DFT results

Compound; Symmetry; Case; Method; Result; experiment
zinc blende cadmium monosulfide; F-43m; -; DFT (LDA); atomic volume 24.4 Å^3/atom; volume 24.81 Å³/atom (diffraction)
matlockite (PbFCl); P4/nmm; -; DFT-PBEsol; "density 7.325 g/cm^3; average distance from each atom to its closest neighbor 2.699 Å; cell length a 4.063 Å; cell parameter along the c axis 7.185 Å; average of the 4 shortest interatomic distances from the Pb site 2.519 Å"; density 7.12 g/cm³ (matlockite, measured specific gravity), a = 4.09, c = 7.21 Å (matlockite)
boron nitride; P-6m2; biaxially strained by -1.5% in the (0001) plane; rev-vdW-DF2; "cell length a 2.474 Å; cell parameter along the c axis 6.489 Å; density 2.396 g/cm^3; average distance from each atom to its closest neighbor 1.428 Å; smallest first-neighbour distance of boron 1.428 Å; distance from B to its farthest first-shell neighbor 1.428 Å"; "unstrained BN (phase not stated): density 2.27 g/cm³ (ceramic); unstrained BN (α, hexagonal, P-6m2): a = 2.504, c = 6.661 Å"
B2 RuZr; -; biaxially strained by +1.5% in the (001) plane; WC; "DOS within ~0.2 eV of EF 0.314 states/eV per atom; strain energy per atom 8.772 meV/atom; mean in-plane stress (negative in compression) 5.518 GPa"; -
GaYN₂; P-4m2; at 5 gigapascals; optB88-vdW; atomic volume 14.5 Å^3/atom; -
alpha-hafnium metal; -; at 2 gigapascals; DFT-PBEsol; atomic volume 21.3 Å^3/atom; Hf (P63/mmc) at ambient pressure: volume 22.35 Å³/atom (diffraction)
omega-titanium; -; -; DFT-PBEsol; "DOS within ~0.2 eV of EF 0.962 states/eV per atom; mean magnitude of the group velocity on the Fermi surface 2.347 10⁵ m/s; direction-averaged Drude plasma frequency 3.252 eV; intraband plasma energy for polarisation parallel to the basal plane 3.272 eV; Drude plasma frequency for light polarized along c 3.212 eV; orientationally averaged ρλ figure of merit 13.82 10⁻¹⁶ Ω m²"; Ti (P63/mmc): plasma energy 2.52 eV (Drude fit by eye to infrared optical constants)
Ga2AlN3; P3m1; +2% biaxial strain in the (0001) plane, other dimensions held; B3LYP; calculated band gap Eg 3.83 eV; Ga2AlN3 (alloy, P63mc): band gap 4.09 eV (film, photoluminescence peak)